First-principles data

A neutral Fe-site vacancy (V_{Fe}) in Ba₃Fe₂BiO₉ (P3̄m1) (supercell size: 30 atoms) was studied in r2SCAN meta-GGA, where its electronic density of states near the Fermi level (within about 0.4 eV) equals 0.286 states/eV per atom, its DOS spin polarization near EF equals 25.93 %, its net magnetic moment of the simulation cell (spin only) equals 10.03 μB and its largest on-site spin moment equals 3.380 μB.
W substituting for Cd in CdSiP2 (I-42d) (1 in 8) was studied in RS-DDH (remark: doubtful), where its computed largest energy gap near the Fermi level equals 0.812 eV. Measurements on undoped CdSiP2 (I-42d) find a band gap of 2.2 eV.
Within r²SCAN+D3(BJ), a Bi substitutional (Bi_{Se}) in gray Se (1 of 27 replaced) (remark: doubtful) is found to have a substitutional energy of 0.03 eV.
Within r2SCAN meta-GGA, a neutral Si-on-Ni antisite in CoNi3Si4 (R3) (32-atom cell, from the pure elements) is found to have a ΔEf of 4.37 eV.